When cubic cobalt diselenide (Pa3̄) is calculated with B3LYP, the calculated smallest direct band-gap energy Eg,dir is 1.37 eV.
When Pb2Nb2O3(SeO3)4 (C2/c) (on the r2SCAN structure) is calculated with CAM-B3LYP, the calculated smallest direct band-gap energy Eg,dir is 6.86 eV.
When KCu4AsS4 (P21) is calculated with r²SCAN0, the calculated smallest direct band-gap energy Eg,dir is 3.33 eV.
When rock-salt AgF (Fm-3m) (on the r2SCAN structure) is calculated with HLE17, the calculated smallest direct band-gap energy Eg,dir is 2.85 eV. Experiment gives it a smallest direct gap of 4.63 eV (single crystal, direct transition at zone centre).
We ran r²SCAN+rVV10, corrected for spin-orbit coupling on Rb₂In₂(Te₄O₁₀)(TeO₃)₂ (P1̄) and found that its calculated smallest direct band-gap energy Eg,dir is 3.51 eV.
We ran G₀W₀@HSE06 on inverse spinel cobalt gallate (Imma) (based on the r²SCAN + U crystal structure) and found that its calculated smallest direct band-gap energy Eg,dir is 3.35 eV.
We ran revPBE+D3 on rock-salt rubidium fluoride (Fm3̄m) and found that its calculated smallest direct band-gap energy Eg,dir is 5.83 eV. Experimentally, RbF (Fm-3m) has a band gap of 10.3 eV.
We ran LAK on B-type samaria (at the r2SCAN geometry) (remark: 4f levels left out) and found that its calculated smallest direct band-gap energy Eg,dir is 4.54 eV. Experimentally, Sm2O3 (B-form, C2/m) has an optical gap of 5.04 eV (film, 298 K, UV absorption edge).
When yttrium orthoaluminate (Pnma) is calculated with rev-vdW-DF2, the calculated smallest direct band-gap energy Eg,dir is 5.67 eV.
When Ag₆Mo₁₀O₃₃ (P1̄) is calculated with DFT-HSE06 (remark: it relaxed far from the starting structure), the calculated smallest direct band-gap energy Eg,dir is 3.56 eV.
When CsCl-type thallium(I) chloride (based on the r²SCAN-rVV10 crystal structure) is calculated with PBE0, the calculated smallest direct band-gap energy Eg,dir is 3.37 eV. When it is measured, the smallest direct gap is 3.41 eV (CsCl structure, 4.2 K, X6+ to X6-).
We ran B3LYP on KYbSiS₄ (P2₁) (at the r2SCAN geometry) and found that its calculated smallest direct band-gap energy Eg,dir is 1.85 eV.
When RuIn₃ (P4₂/mnm) is calculated with DFT (LDA), the calculated smallest direct band-gap energy Eg,dir is 0.58 eV.
When terbium vanadate (I4₁/amd) is calculated with DFT-HSE06 (remark: 4f levels left out), the calculated smallest direct band-gap energy Eg,dir is 4.59 eV.
We ran AM05 on RbTbSe2 (R-3m) (remark: 4f levels left out) and found that its calculated smallest direct band-gap energy Eg,dir is 2.57 eV.
We ran BLYP on BiMg₂VO₆ (Pnma) and found that its calculated smallest direct band-gap energy Eg,dir is 3.23 eV.
When α-KHF2 (I4/mcm) is calculated with r²SCAN+D4, the calculated smallest direct band-gap energy Eg,dir is 8.10 eV.
We ran G₀W₀@HSE06 on iron pyroborate (P1̄) (based on the r²SCAN + U crystal structure) and found that its calculated smallest direct band-gap energy Eg,dir is 5.01 eV. In experiments on it, the band gap is 3.6 eV (absorption edge from diffuse reflectance).
When α-lithium metaborate is calculated with vdW-DF2, the calculated smallest direct band-gap energy Eg,dir is 5.25 eV. Experimentally, it has an optical gap of 7.56 eV (vacuum-UV transmission cutoff).
We ran HSEsol on half-Heusler HfCoSb (F-43m) and found that its calculated smallest direct band-gap energy Eg,dir is 2.60 eV.
When rock-salt BaO (Fm-3m) (on the r2SCAN structure) is calculated with HLE17, the calculated smallest direct band-gap energy Eg,dir is 3.23 eV. Measurements on BaO (Fm-3m) find a smallest direct gap of 3.98 eV (NaCl type, single crystal, 2 K, direct gap at X point).
When lead germanate (P3) is calculated with r²SCAN0, the calculated smallest direct band-gap energy Eg,dir is 4.58 eV. Experiment gives it a band gap of 3.2 eV (single crystal, approximate).
We ran B3LYP on alpha-MoO3 (Pnma) (remark: it relaxed far from the starting structure) and found that its calculated smallest direct band-gap energy Eg,dir is 4.69 eV. Experimentally, MoO3 (orthorhombic alpha-MoO3, Pnma) has a smallest direct gap of 3.2 eV (nanostructure, diffuse reflectance spectroscopy).
We ran DFT-HSE06 on ScSI (Pmmn) and found that its calculated smallest direct band-gap energy Eg,dir is 2.91 eV.
When Tl₄CdI₆ (P4/mnc) (based on the r²SCAN-rVV10 crystal structure) is calculated with CAM-B3LYP, the calculated smallest direct band-gap energy Eg,dir is 5.11 eV. In the lab, it shows a band gap of 2.8 eV (direct).
We ran r²SCAN0 on Ba₂BiInSe₅ (Cmc2₁) (based on the r²SCAN-rVV10 crystal structure) and found that its calculated smallest direct band-gap energy Eg,dir is 2.98 eV.
We ran B3LYP on Ta3N5 (Cmcm) and found that its calculated smallest direct band-gap energy Eg,dir is 2.83 eV.
We ran G₀W₀@PBE on SrMg₃SiN₄ (I4₁/a) (at the r2SCAN geometry) and found that its calculated smallest direct band-gap energy Eg,dir is 4.35 eV.
We ran DFT-HSE06 on Tl₂CeP₂S₇ (P2₁/c) and found that its calculated smallest direct band-gap energy Eg,dir is 3.30 eV.
We ran vdW-DF2 on chalcopyrite AgFeSe₂ and found that its calculated smallest direct band-gap energy Eg,dir is 0.47 eV.
We ran PBE0 on Ba3GeS5 (Pnma) and found that its calculated smallest direct band-gap energy Eg,dir is 4.04 eV. As measured, Ba3GeS5 (Pnma) has a band gap of 3.0 eV (orthorhombic, single crystal).
When AgBiP₂S₆ (P1̄) is calculated with HSEsol, the calculated smallest direct band-gap energy Eg,dir is 2.11 eV. As measured, it has a band gap of 1.7 eV (powder, 295 K, diffuse reflectance).